According to SCAN, cubic Si4Ge3C [P-43m, #215] has a DOS within ~0.4 eV of E_F of 0.058 states/eV per atom and an E_mix (ref. SiGe and SiC, both F-43m) of 279.1 meV per atom.
At the GGA-PBEsol level, a neutral oxygen vacancy defect (VO) in monoclinic Ge2N2O [Cm, #8] (30-atom cell, μ_i = μ_i(pure element)) (remark: doubtful: it includes the strain energy of another functional's geometry) shows a ΔE_f of 3.23 eV.
At the PW91 level, L12 AuAg3 (remark: doubtful: it includes the strain energy of another functional's geometry) shows a ΔE_mix vs. Fm-3m Au and Fm-3m Ag of -46.03 meV per atom.
At the GGA-PBEsol level, neutral aluminum on the gallium site (AlGa) (site 1 of 2) in triclinic indium gallium aluminum antimonide (InGa2AlSb4) [P1, #1] (32-atom cell, μ_i = μ_i(pure element)) shows a ΔE_f of 0.02 eV.
At the MACE-MPA-0 (machine-learned potential) level, a (100) slab of tetragonal silver copper indium sulfide (AgCuIn2S4) [I-4, #82] (slab thickness = 14.0 Å) shows a γ_surf of 0.72 J/m².
According to GGA-PBE, trigonal Sn3CGe2 (11-20) [P3m1, #156] (slab thickness = 6.1 Å) (remark: doubtful: it includes the strain energy of another functional's geometry) has a γ_surf of 0.28 J/m².
According to GGA-PBEsol, trigonal intermetallic Ru2PtNi (11-20) [P3m1, #156] (slab thickness = 6.7 Å) has an average nearest-neighbor distance of 2.486 Å, a z_max − z_min of the slab's atomic positions of 5.336 Å and a shortest interatomic distance of 2.377 Å.
At the HSE06@PBE level, monoclinic Al2InB3N6 [Cm, #8] shows a calculated E_gap of 3.79 eV.
At the PBE+D3(BJ) level, Al2PAs [R3m] (remark: without LO-TO splitting) shows a highest-frequency Γ mode without LO–TO splitting of 427 cm-1.
At the SevenNet-l3i5 (machine-learned potential) level, SnHfSi2O8 [Imm2] (remark: doubtful: the cell and its end members may not have kept one structure) shows an E_mix (ref. SnSi3O8 and SnHf3O8, both Immm) of 59.28 meV per atom.
According to vdW-DF-cx, a (001) slab of tetragonal zirconium nitride (Zr2N) [P42/mnm, #136] (slab thickness = 8.2 Å) has a DOS within ~0.2 eV of E_F of 0.955 states/eV per atom.
According to r²SCAN, the (010) surface of Al4As3Sb [Cm] (6.2 Å film) has an average nearest-neighbor distance of 2.466 Å, a z_max − z_min of the slab's atomic positions of 4.870 Å and a shortest interatomic distance of 2.411 Å.
At the LDA level, hexagonal Ag2Ba2CS (11-20) [P-6m2, #187] (slab thickness = 8.5 Å) shows a work function of 3.42 eV.
According to WC, tetragonal intermetallic FeCu4Al5 [P4/mmm, #123] has a DOS within ~0.4 eV of E_F of 0.322 states/eV per atom.
At the RPBE level, a (100)-oriented film of TaAsP (approximately 12 Å thick, indexed in the ordered unit cell, with Sb on the outermost As sites) (remark: doubtful: the average over energy may be far from the value at the Fermi level itself, and can even change the other way) shows a DOS within ~0.2 eV of E_F of 0.313 states/eV per atom.
According to LAK, the (110) surface of BN [F-43m] (8.9 Å film) (remark: doubtful: it includes the strain energy of another functional's geometry) has a γ_surf of 2.85 J/m².
According to r²SCAN, rock-salt NbC [Fm-3m, #225] has an average volume per atom of 11.2 Å³/atom. Experimentally, NbC (Fm-3m) has a volume of 11.16 Å³/atom (diffraction).
According to PBE+D3(BJ), Cl substituting for O (site 4 of 8) in HfGe2TiO8 [Pmm2] (6.25% Cl) has a cell parameter a of 3.152 Å, a lattice constant b of 3.836 Å, a unit cell dimension c of 11.16 Å, an avg. dopant–NN distance (4 neighbors) of 2.494 Å and a relative change in volume per atom of 0.573 %.
According to MACE-MPA-0 (machine-learned potential), hexagonal manganese niobium carbide (MnNbC2) [P63/mmc, #194] (remark: without LO-TO splitting) has a highest-frequency Γ mode without LO–TO splitting of 497 cm-1.
At the GGA-PBEsol level, HfZrN2 [P-6m2] shows a cell parameter a of 3.142 Å, a unit cell dimension c of 5.412 Å, a calculated density of 10.69 g cm⁻³, an average nearest-neighbor distance of 2.256 Å and a shortest interatomic distance of 2.250 Å.
At the GGA-PBEsol level, cubic cesium potassium fluoride (CsK3F4) [Pm-3m, #221] (remark: doubtful) shows a m_h* (harmonic average over directions) of 1.298 m_e.
At the r²SCAN+SOC level, monoclinic Pt4GeSi (100) [C2/m, #12] (slab thickness = 13.3 Å) shows a calculated E_gap of 0.00 eV.
At the r²SCAN level, tetragonal intermetallic PdPt (100) [P4/nmm, #129] (slab thickness = 8.2 Å) (remark: doubtful: it includes the strain energy of another functional's geometry) shows a γ_surf of 1.95 J/m².
At the GGA-PBEsol level, orthorhombic Fe2GeSi (010) [Pmn21, #31] (slab thickness = 11.0 Å) shows a net spin moment of 0.80 μB per atom.
According to GGA-PBEsol, a (10-10)-oriented film of chromium antimonide (CrSb) (thickness: approx. 10 Å) has a net spin moment of 1.51 μB per atom.
At the r²SCAN level, body-centered cubic V (110) (slab thickness = 8.4 Å) shows a γ_surf of 2.62 J/m². In the lab, V (bcc, Im-3m) shows a mean surface energy of 2.5 J/m².
According to GGA-PBEsol, a neutral zinc vacancy defect (VZn) in rhombohedral indium gallium zinc oxide (InGaZnO4) [R3m, #160] (28-atom simulation cell) has a total spin magnetic moment of the cell of 2 μ_B and a highest spin magnetic moment among all atomic sites of 0.406 μ_B.
At the LDA level, a phosphorus-on-silicon substitution (PSi) (next to 4 Si) in trigonal GeSi2 [P3m1, #156] (1 out of 16) (remark: doubtful: the moment doesn't fit the electron count, so bands are partly filled on this k-mesh) shows a total spin magnetic moment of the cell of 0.553 μ_B and a highest spin magnetic moment among all atomic sites of 0.029 μ_B.
According to GGA-PBEsol, ZnTe [F-43m] has a calculated E_gap of 1.24 eV. Experiment gives it a band gap of 2.26 eV (cubic, 300 K).
At the GGA-PBEsol level, triclinic ZnCd2MgTe2Se2 [P1, #1] shows a B_0 of 47 GPa.
At the r²SCAN level, Co2AsI [P-6m2] shows a DOS within ~0.2 eV of E_F of 0.670 states/eV per atom and an average electron speed at the Fermi level of 3.205 10⁵ m/s.
According to GGA-PBEsol, RuCoNi [P3m1] has a DOS within ~0.4 eV of E_F of 1.493 states/eV per atom, a spin polarisation in the vicinity of the Fermi level of -18.41 % and a highest spin magnetic moment among all atomic sites of 1.486 μ_B.